When MgV4Ru [I4/mcm] is calculated with GGA-PBE, the a is 5.958 Å and the unit cell dimension c is 10.93 Å.
When Pb2TiZrO6 [Fm-3m] (on the lattice of Pb2HfZrO6) is calculated with r²SCAN, the average nearest-neighbor distance ⟨dNN⟩ is 2.208 Å and the mean distance between the titanium site and the 6 closest atoms is 2.011 Å.
When gamma-molybdenum monocarbide (at 9 GPa) is calculated with PET-OMat-S (machine-learned potential), the volume is 10.1 Å3/atom.
We ran SevenNet-0 (machine-learned potential) on MgPtO2 (magnesium platinum oxide) [R-3m] (+3% uniaxial strain along [11-20]) and found that its volume is 11.8 Å3/atom.
We ran GGA-PBE on Co2NiGe6 (cobalt nickel germanide) [P-3m1] and found that its volume is 15.4 Å3/atom.
When In2GaAlAs4 (indium gallium aluminum arsenide) [Pmm2] (+1% biaxial strain in the (100) plane) is calculated with GGA-PBE, the volume is 26.9 Å3/atom.
We ran PBE+D3(BJ) on TiAsCl [P3m1] (-0.5% biaxial strain in the (0001) plane) and found that its volume is 20.2 Å3/atom.
Experiment gives Ni3Al (Pm-3m) an ordered moment of 0.075 μB (cubic Cu3Au type (L1_2), for Ni, magnetisation). We ran GGA-PBEsol on γ′-trinickel aluminide [Pm-3m] and found that its average DOS within approximately ±0.2 eV of the Fermi level is 0.903 states/eV per atom, its average Fermi velocity is 2.339 10⁵ m/s, its spin polarization near the Fermi level is -42.87 % and its largest atomic spin magnetic moment is 0.263 μ_B.
We ran LDA on Ta3TiSi8 (tantalum titanium silicide) [C222] (+2.4% uniaxial strain along [010], other dimensions held) and found that its average DOS within approximately ±0.4 eV of the Fermi level is 0.322 states/eV per atom.
We ran GGA-PBE on Cu2ScAlO4 (copper scandium aluminum oxide) [P2/m] and found that its lowest zone-centre optic mode frequency (negative when imaginary) is 62.84 cm-1 and its average electronic part of the relative permittivity is 5.820.
We ran GGA-PBEsol on vanadium carbide (VC) [P-6m2] (+2% biaxial strain in the (0001) plane) and found that its lowest zone-centre optic mode frequency (negative when imaginary) is 498.8 cm-1.
When NiCdSi2O6 [C2/c] is calculated with r²SCAN, the net spin moment is 0.20 μB/atom.
We ran r²SCAN on MoNi [R-3m] (on the lattice of MoCu) and found that its computed E_gap is 0.00 eV.
When Sn2HfTiO6 [Amm2] is calculated with GGA-PBEsol (remark: without LO-TO splitting), the highest phonon wavenumber at q = 0 (without LO–TO splitting) is 730 cm-1.
We ran WC on K3NaLi4S4 (potassium sodium lithium sulfide) [P-43m] (remark: doubtful: it includes the strain energy of another functional's geometry) and found that its formation energy per atom is -1.02 eV/atom.
When antimony trioxide (Sb2O3) [P-3m1] is calculated with r²SCAN, the directionally averaged hole effective mass (harmonic mean) is 0.799 m0.
When ScAlO3 (Pnma) is measured, the volume is 9.30 Å³/atom (diffraction). When scandium aluminate (ScAlO3) [C2/m] is calculated with GGA-PBEsol, the volume is 11.2 Å3/atom.
When PbSb (lead antimonide) [I-4m2] is calculated with rSCAN, the volume is 31.2 Å3/atom.
We ran r²SCAN on Si5Ge3 [P-43m] (-2.25% uniaxial strain along [110]) and found that its volume is 20.8 Å3/atom.
In experiments on Si0.5Ge0.5 (alloy, amorphous), the optical gap is 1.45 eV (film, hydrogenated a-Si,Ge:H, about 50 at.% Ge, glow discharge, Tauc plot). When SiGe [P3m1] (at 1 GPa) is calculated with HSE, the computed E_gap is 0.91 eV.
We ran MACE-MPA-0 (machine-learned potential) on intermetallic Ti2PdPt [Pmm2] and found that its bulk modulus B is 168 GPa.
When W3Mo5N8 (tungsten molybdenum nitride) [P-3m1] (at 12 GPa) is calculated with GGA-PBEsol, the average DOS within approximately ±0.4 eV of the Fermi level is 0.358 states/eV per atom.
When Ti8C5 (titanium carbide) [R-3m] (-1.5% biaxial strain in the (0001) plane) is calculated with LDA, the average DOS within approximately ±0.4 eV of the Fermi level is 0.514 states/eV per atom.
When a sheet of Al6Se5S is calculated with GGA-PBEsol, the computed E_gap is 1.98 eV.